GdRu3B2 (P6/mmm): theory against experiment

Volume
- calculated, r²SCAN: 13.16 Å³/atom
- calculated, GGA-PBE: 13.32 Å³/atom
- experiment: 13.17 Å³/atom (diffraction)

Lattice constant a
- calculated, GGA-PBEsol: 5.469 Å
- experiment: 5.508 Å (hexagonal CeCo3B2 type)
- experiment: 5.493 Å (diffraction)

Lattice constant c
- calculated, GGA-PBEsol: 2.991 Å
- experiment: 3.024 Å (diffraction)